First-principles data

Within r²SCAN+rVV10, ordered Rb2SiSe1.5S1.5 in Cm is found to have a theoretical minimum vertical gap between the valence and conduction bands of 2.96 eV.
Na5FeS4 in P21/m was studied in r²SCAN+rVV10, where its theoretical minimum vertical gap between the valence and conduction bands equals 1.77 eV.
Within HSE06, Na2LiN in Fm-3m is found to have a theoretical minimum vertical gap between the valence and conduction bands of 1.23 eV.
KFeS2 (potassium dithioferrate) in C2 was studied in r2SCAN, where its theoretical minimum vertical gap between the valence and conduction bands equals 1.16 eV.
Lu4Hf3N4S6 in Pm was studied in HSE06, where its theoretical minimum vertical gap between the valence and conduction bands equals 1.71 eV, its crystallographic density Dx equals 7.92 g/cm3 and its signed distance to the hull of all other phases (positive above) equals 70 meV per atom.
Within r²SCANh, Mg2ZnN2 in P21/m is found to have a theoretical minimum vertical gap between the valence and conduction bands of 2.04 eV and a crystallographic density Dx of 4.21 g/cm3.
monoclinic nitrogen dioxide was studied in HSE06, where its theoretical minimum vertical gap between the valence and conduction bands equals 4.34 eV.
Li3TaO4 in C2/c was studied in HSE06, where its theoretical minimum vertical gap between the valence and conduction bands equals 6.25 eV. When Li3TaO4 (alloy, Fm-3m) is measured, the smallest direct gap is 4.95 eV (diffuse reflectance).
GdU2O5F in Imm2 was studied in HSE06, where its theoretical minimum vertical gap between the valence and conduction bands equals 2.68 eV and its crystallographic density Dx equals 9.89 g/cm3.
Within r²SCAN+U+rVV10, ZnCo2MnO4 in Pmn21 is found to have a theoretical minimum vertical gap between the valence and conduction bands of 0.92 eV.
BaSnF6 in R-3 was studied in HSE06, where its theoretical minimum vertical gap between the valence and conduction bands equals 7.92 eV.
Within HSE06, RbCuHfS3 in Cmcm is found to have a theoretical minimum vertical gap between the valence and conduction bands of 1.65 eV. Experimentally, RbCuHfS3 (Cmcm) has a band gap of 1.7 eV (powder, diffuse reflectance).
TlPt2Se3 in P-3m1 was studied in HSE06, where its theoretical minimum vertical gap between the valence and conduction bands equals 0.86 eV.
Cs6RbSbTe in P-6 was studied in PBE, where its theoretical minimum vertical gap between the valence and conduction bands equals 0.19 eV.
Within HSE06, NaSrCu2F7 in C2/c is found to have a theoretical minimum vertical gap between the valence and conduction bands of 4.23 eV.
Within HSE06, KLiO in Cmce is found to have a theoretical minimum vertical gap between the valence and conduction bands of 4.12 eV.